Simulation summary

DFT (LDA) gives CoFePtNi (space group Pmmm) a cell volume per atom of 11.6 Å3/atom.

DFT-PBE predicts that trigonal Cr2K3NaO8 (space group P-3m1) (at 3 GPa) (remark: without LO-TO splitting) has a highest-frequency Γ mode without LO–TO splitting of 977 cm⁻¹. Measurements on Cr2K3NaO8 (P-3m1) at ambient pressure find a highest zone-centre phonon of 943.5 cm⁻¹ (powder, 297 K, infrared absorption).

PW91 predicts that cubic Cd2CsF6Rb (space group Fm-3m) (+2% uniaxial strain along [111]) (remark: doubtful) has a direction-averaged hole mass m_h (harmonic mean) of 1.026 m_e.

MACE-MPA-0 (machine-learned potential) predicts that tetragonal FeNi4Pd2Pt (space group P4mm) has a Voigt–Reuss–Hill shear modulus of 81.20 GPa, a Hill Young's modulus E_H of 214.4 GPa, a second-order elastic constant C11 of 269.7 GPa, a second-order elastic constant C12 of 162.9 GPa, a second-order elastic constant C13 of 166.0 GPa and a second-order elastic constant C33 of 260.2 GPa.

EAM (force field) predicts that W3Ti2Al4 (space group C222) has a cell volume per atom of 17.6 Å3/atom.

PBE+D3(BJ) gives W2Se3S (space group Cm) (-3% biaxial strain in the (100) plane) a cell volume per atom of 18.5 Å3/atom.

optB88-vdW predicts that Mg3CdGe4O8 (space group Pm) (remark: doubtful: it includes the strain energy of another functional's geometry) has a formation energy of -1.87 eV/atom.

DFT-r2SCAN gives trigonal CdSSeZn (space group P3m1) a cell volume per atom of 23.9 Å3/atom.